First-principles data

Q: What does r2SCAN meta-GGA give for manganese monoxide (MnO) [C2/m]?
A: The average volume per atom is 12.4 Å3/atom.
Experiment gives MnO (Fm-3m) a volume of 10.96 Å³/atom (diffraction).

Q: What does r²SCAN+rVV10 give for NiICl [I4/m]?
A: The formation energy from the elements is -0.68 eV atom⁻¹.

Q: What does r²SCAN+rVV10 give for tin(II) phosphite (SnHPO3) [Cc]?
A: The average volume per atom is 14.0 Å3/atom.
Experimentally, SnHPO3 (Cc) has a volume of 14.62 Å³/atom (295 K, diffraction).

Task: estimate the r²SCAN+rVV10 result for cobalt oxide hydroxide (CoO(OH)) [Pmn2_1].
Answer: density 5.66 g/cm³ and crystal binding energy relative to isolated atoms 4.54 eV atom⁻¹
In experiments on CoO(OH) (R-3m), the density is 4.6 g/cm³.

Q: What does r2SCAN meta-GGA give for LaMn2Au4 [I4/mmm]?
A: The average volume per atom is 19.4 Å3/atom.

Q: What does r²SCAN+rVV10 give for cesium strontium iodide (CsSrI3) [P6_3/mmc]?
A: The average volume per atom is 42.7 Å3/atom.

Task: estimate the HSE06 hybrid DFT result for K2PoO3 [Cm].
Answer: formation energy from the elements -1.31 eV atom⁻¹

Task: estimate the r2SCAN meta-GGA result for Rb3Fe2S4 [P2_1/m].
Answer: average volume per atom 28.1 Å3/atom

Task: estimate the optB86b-vdW result for thulium(III) hydroxide (Tm(OH)3) [Pc] (remark: 4f moments left out).
Answer: magnetization M 0.00 μB/atom

Task: estimate the r²SCAN+U result for LaFeTeO6 [P312].
Answer: average volume per atom 13.6 Å3/atom

Task: estimate the r2SCAN meta-GGA result for KSrCeBiO6 [F-43m].
Answer: density 6.04 g/cm³, ΔE vs. competing phases 44 meV per atom and crystal binding energy relative to isolated atoms 4.95 eV atom⁻¹

Task: estimate the r2SCAN meta-GGA result for R-phase nickel titanium [P-3] (remark: the magnetic order is undecided).
Answer: largest atom-resolved magnetic moment 0.34 μB, μ_0M_s 0.00 T, absolute value of the spin polarization at E_F 0.0 % and E(lowest non-FM order) − E(FM) -3 meV per magnetic atom

Q: What does r²SCAN+U give for Lu3InO6 [R3]?
A: The average volume per atom is 13.4 Å3/atom.

Q: What does HSE06 hybrid DFT give for HgSi2O4Cl2 [P-1]?
A: The calculated band gap is 4.24 eV.

Q: What does r2SCAN meta-GGA give for NaSr2OsTc2O9 [C2/m]?
A: The calculated band gap is 0.69 eV.

Task: estimate the r2SCAN meta-GGA result for sodium scandium tetrafluoride (NaScF4) [I4_1/amd].
Answer: calculated band gap 6.13 eV